First-principles data

Q: What does r2SCAN+U give for MgV4O10 (P-1, #2)?
A: The elastic stiffness C45 is -0.5 GPa, the elastic stiffness C46 is -4.9 GPa and the elastic stiffness C56 is 6.5 GPa.

Q: What does DFT-r2SCAN give for Ir2HfGa (I4/mmm)?
A: The Bader volume averaged over Ir sites is 19.6 Å3, the Bader volume averaged over Hf sites is 11.4 Å3 and the Bader volume averaged over Ga sites is 11.7 Å3.

Task: estimate the DFT-r2SCAN result for Y2PdPt (P2_1/m, #11).
Answer: Bader volume averaged over Y sites 15.6 Å3, Bader volume averaged over Pd sites 27.1 Å3 and Bader volume averaged over Pt sites 30.4 Å3

Q: What does DFT-r2SCAN give for Zr5Au3B (P63/mcm)?
A: The reflectivity for light of wavelength 450 nm is 51 %, the reflectivity for light of wavelength 550 nm is 57 %, the reflectivity for light of wavelength 633 nm is 64 % and the reflectivity for light of wavelength 650 nm is 64 %.

Task: estimate the r2SCAN+rVV10 shifted to the HSE06 gap result for Cs2CePmSe4 (P2/m, #10) (remark: 4f levels left out).
Answer: calculated energy difference ΔE (absorption onset minus band gap) 0.28 eV, photon energy at which the direct absorption coefficient reaches 10 μm⁻¹ 4.69 eV, direct optical absorption coefficient α at λ = 589 nm 0.00 per μm and ideal solar cell efficiency for a 0.5 μm thick absorber with direct absorption only 3.2 %

Q: What does DFT-r2SCAN give for PtZn2 (Cmcm, #63)?
A: The width of the hyperbolic region is 0.00 eV and the avg. Im ε_inter for λ from 800 to 2500 nm is 27.

Task: estimate the DFT-r2SCAN result for ZrFeCoGe2 (I-4m2, #119).
Answer: density of states at the Fermi level 0.42 per eV per atom

Task: estimate the DFT-r2SCAN result for ordered Hg0.5Zn0.5Br2 (I4_1/a, #88).
Answer: r²SCAN bandgap excluding SOC 2.30 eV

Task: estimate the DFT-r2SCAN result for ScCo2Ga (P4/mmm, #123).
Answer: density of states at the Fermi level 0.051 per eV per atom

Q: What does DFT-r2SCAN give for antiperovskite Mn3SnN (Pm-3m) (remark: metallic, and in good metals electrons carry most of the heat)?
A: The bulk-to-shear modulus ratio is 1.51, the vl is 4.84 km s⁻¹, the transverse acoustic velocity is 2.87 km s⁻¹, the Debye-averaged speed of sound is 3.18 km s⁻¹, the Debye temperature (ΘD) is 396 K and the minimum lattice contribution to the thermal conductivity is 1.0 W/(m K).

Task: estimate the DFT-r2SCAN result for TbFe6Ge6 (Cmcm, #63).
Answer: electron occupation of the 4p subshell per germanium atom 2.9 and occupied Ge 4p band centre relative to EF -4.07 eV

Q: What does DFT-r2SCAN give for LaZrIr2Al (I-4m2, #119)?
A: The electron occupation of the 5d subshell per lanthanum atom is 2.1, the occupied La 5d band centre relative to EF is -2.73 eV, the electron occupation of the 4f subshell per lanthanum atom is 0.2, the occupied La 4f band centre relative to EF is -2.20 eV, the electron occupation of the 4d subshell per zirconium atom is 3.0 and the occupied Zr 4d band centre relative to EF is -2.81 eV.

Task: estimate the DFT-r2SCAN result for Zr2PdPtCu2Al2 (P-4m2).
Answer: zirconium 4d density of states at the Fermi energy per eV per zirconium atom 0.71, palladium 4d density of states at the Fermi energy per eV per palladium atom 0.14, platinum 5d density of states at the Fermi energy per eV per platinum atom 0.24, copper 3d density of states at the Fermi energy per eV per copper atom 0.16 and aluminum 3p density of states at the Fermi energy per eV per aluminum atom 0.28

Task: estimate the DFT-r2SCAN result for LiTaIrGa (F-43m, #216).
Answer: bandgap pressure coefficient αP -2.3 meV/GPa, calculated volume deformation potential of the band gap aV 0.45 eV, calculated rate of change of the minimum vertical gap with the natural logarithm of volume -0.99 eV and bulk modulus B 193 GPa

Task: estimate the r2SCAN+rVV10 result for ordered In0.2Ga0.8Sb (R3m, #160).
Answer: minimum gallium–antimony bond distance d_min 2.64 Å and minimum indium–antimony bond distance d_min 2.75 Å

Task: estimate the DFT-r2SCAN result for K8(H6TeO6)(P8O24)·2H2O (P-1, #2).
Answer: bulk modulus B0 29 GPa

Q: What does DFT-r2SCAN give for ordered NaGe0.5Si0.5S2 (Pmn2_1, #31)?
A: The me* is 0.59 m_e.

Q: What does DFT-r2SCAN give for HfTiZnC (R3m, #160)?
A: The abs. cross section per particle volume (small sphere in water, 400–700 nm) is 15 μm²/μm³ and the abs. cross section per particle volume (small sphere in water, 700–1350 nm) is 5.1 μm²/μm³.

Task: estimate the r2SCAN+rVV10 result for La2CuSnSe5 (Cmc2_1, #36).
Answer: resistivity–mean free path product along the worst axis 51.5 ×10⁻¹⁶ Ω m²

Task: estimate the r2SCAN+U result for Tl2HgUCl6 (P1, #1).
Answer: E above hull 54 meV/atom and theoretical density 4.67 g/cm³

Q: What does r2SCAN+rVV10 give for Hg(SeH)I (R3m, #160)?
A: The total DOS at the Fermi energy calculated with SOC is 0.00 per eV per atom.

Experimentally, Lu4(Te4O10)(SO4)4 (P-1) has a volume of 14.28 Å³/atom (100 K, diffraction).
Task: estimate the DFT-r2SCAN result for Lu4(Te4O10)(SO4)4 (P-1).
Answer: atomic volume 15 Å³ per atom

Task: estimate the DFT-r2SCAN result for AgSeS (P2/m).
Answer: Drude plasma energy ħΩ_p 4.58 eV, r.m.s. Fermi speed 6.29 ×10⁵ m/s, resistivity–mean free path product (ρλ) 15.2 ×10⁻¹⁶ Ω m², ωp,min 4.27 eV, largest principal plasma frequency 5.05 eV and ρλ product along the best axis 12.6 ×10⁻¹⁶ Ω m²

Task: estimate the DFT-r2SCAN result for ordered MgGa0.8Al0.2 (P4/mmm, #123).
Answer: density of states at the Fermi level 0.34 per eV per atom